Calculated properties

compound & space group & case & method & remark & result & measured \\
\hline
tetragonal BFN (Ba$_2$FeNbO$_6$) & P4/mmm, No. 123 & collinear AFM, moments changing sign from one (100) plane to the next & r2SCAN & - & magnetic moment 0.00 Bohr magnetons per atom & - \\
hexagonal Ni2In & P63/mmc & at 6 GPa & LAK & - & theoretical energy gap 0.00 eV & - \\
trigonal sulphur (S) & P3$_2$21, No. 154 & - & PBEsol & doubtful & unit-cell parameter a 4.405 Å & - \\
hexagonal IrCu & P$\bar{6}$m2, No. 187 & ε_[1$\bar{1}$00] = -2.25%, uniaxial & LDA & - & average DOS within approximately ±0.2 eV of the Fermi level 1.162 states/eV per atom; average Fermi velocity 3.129 10⁵ m/s & - \\
Pt4CuAl10 & I4/mmm & +1.2% uniaxial strain along [110] & SevenNet-l3i5 (machine-learned potential) & - & strain energy 0.210 meV/atom; uniaxial stress σ (positive in tension) 0.319 GPa & - \\
rhombohedral ordered AlSe$_{0.5}$S$_{0.5}$ & R3m, No. 160 & - & PBE+D3(BJ) & - & V/N 22.9 Å³/atom & - \\
orthorhombic WCrSiN & Pmm2, No. 25 & - & LDA (VWN) & - & magnetic moment 0.00 Bohr magnetons per atom & - \\
HgSn3S4 & R-3m & - & PBE & - & V/N 24.1 Å³/atom & - \\
rhombohedral Sc$_2$In$_2$AlN$_5$ & R3m, No. 160 & - & rev-vdW-DF2 & doubtful: it includes the strain energy of another functional's geometry & formation energy -1.02 eV atom⁻¹ & - \\
monoclinic Ir$_2$Ni$_2$SiGe$_3$ & Pm, No. 6 & - & RPBE & doubtful: it includes the strain energy of another functional's geometry & formation energy -0.34 eV atom⁻¹ & - \\
CuAl2-type Ta$_2$Ni & - & - & PBEsol & - & average DOS within approximately ±0.2 eV of the Fermi level 1.004 states/eV per atom; direction-averaged Drude plasma frequency 3.981 eV; ħω_p,ab 3.725 eV; ω$_p$ ∥ c 4.449 eV; ρ$_{0λ}$ averaged over transport directions 9.838 10⁻¹⁶ Ω m²; ρλ perpendicular to the c-axis 11.01 10⁻¹⁶ Ω m² & - \\
monoclinic LuAg$_2$NiO$_4$ & C2/m, No. 12 & - & SevenNet-0 (machine-learned potential) & - & minimum optical phonon frequency ω$_{min}$ at the Γ point (imaginary modes negative) 46.30 cm-1 & - \\
monoclinic CdMnSeTe & Cm, No. 8 & ε_[100] = -1.5%, uniaxial & r2SCAN & - & highest spin magnetic moment among all atomic sites 4.160 μB & - \\
cubic perovskite barium titanium oxide & - & - & MACE-MPA-0+D3(BJ) (machine-learned potential) & - & formation energy -3.31 eV atom⁻¹ & BaTiO3 (P4mm): formation enthalpy = -1659.8 kJ/mol (298 K) \\
tetragonal ordered Ge$_{2.5}$Si$_{0.5}$N$_4$ & I$\bar{4}$, No. 82 & - & PBE0 & - & theoretical E$_g$ (direct) 4.174 eV & - \\
monoclinic Ti$_7$NiSi$_8$ & Pm, No. 6 & biaxially strained by -2.25% in the (001) plane & BLYP & - & average DOS within approximately ±0.4 eV of the Fermi level 0.537 states/eV per atom & - \\
trigonal Zr$_8$Al$_2$C$_3$N$_3$ & P$\bar{3}$m1, No. 164 & - & PBE & - & crystal density 6.089 g/cm^3; unit-cell parameter a 3.286 Å; mean radius of the first coordination shell around the zirconium site 2.309 Å & - \\
orthorhombic Cd$_2$MnSeTe$_2$ & Imm2, No. 44 & biaxially strained by -2% in the (001) plane & LDA & - & highest spin magnetic moment among all atomic sites 4.671 μB & - \\
monoclinic In$_2$AlGaMg$_2$O$_8$ & Pm, No. 6 & ε_[001] = +1%, uniaxial & SevenNet-l3i5 (machine-learned potential) & - & strain energy 0.606 meV/atom; uniaxial stress σ (positive in tension) 1.648 GPa & - \\
Sb2Te3 & - & sheet & PBE & - & theoretical E$_g$ (direct) 0.926 eV & - \\
rock-salt muriate of potash & Fm$\bar{3}$m, No. 225 & - & PBEsol & - & V/N 30.5 Å³/atom & volume = 31.08 Å³/atom (298 K, diffraction) \\
tetragonal ZrPCl & P$\bar{4}$m2, No. 115 & at 1 GPa & HSE06 & - & theoretical E$_g$ (direct) 1.600 eV & - \\
vacancy-ordered double perovskite rubidium hexachlorostannate(IV) & - & ε_[110] = -3%, uniaxial & PBEsol & - & static dielectric constant ε$_0$ 7.6 & - \\
cubic K$_2$InGaCl$_6$ & Fm$\bar{3}$m, No. 225 & - & r2SCAN+D3(BJ) & - & theoretical E$_g$ (direct) 1.710 eV & - \\